{"compound": "HfVW2Si4", "space_group": "No. 25", "method": "PBE", "density of states within about 0.2 eV of the Fermi level [states/eV per atom]": 0.559}
{"compound": "InLiO", "space_group": "No. 123", "method": "SCAN", "remark": "doubtful: it includes the strain energy of another functional's geometry", "formation energy [eV/atom]": -1.30}
{"compound": "Na3Pb2", "space_group": "C2/m", "system": "+1.5% shear strain between [001] and [010]", "method": "PBE", "remark": "doubtful", "density of states within about 0.2 eV of the Fermi level [states/eV per atom]": 0.295}
{"compound": "Pt2NiCu9", "space_group": "No. 123", "system": "+2.4% shear strain between [001] and [100]", "method": "PBE", "remark": "doubtful", "density of states within about 0.4 eV of the Fermi level [states/eV per atom]": 0.466}
{"compound": "MnB2", "space_group": "No. 191", "experiment": "volume = 7.93 Å³/atom (diffraction)", "method": "PET-OMat-S (machine-learned potential)", "volume [Å³/atom]": 7.5}
{"compound": "BN", "space_group": "No. 187", "system": "at 1.5 GPa", "method": "rev-vdW-DF2", "lowest optical phonon at the zone centre (negative if imaginary) [cm⁻¹]": 58.27}
{"compound": "ZrTiO4", "space_group": "No. 4", "system": "+1.5% uniaxial strain along [010]", "method": "LDA", "energy relative to the unstrained cell [meV/atom]": 2.105, "uniaxial stress, positive in tension [GPa]": 4.506}
{"compound": "AlB5N6", "space_group": "P-62m", "system": "+3% uniaxial strain along [1-100]", "method": "r2SCAN", "theoretical smallest direct gap [eV]": 4.353}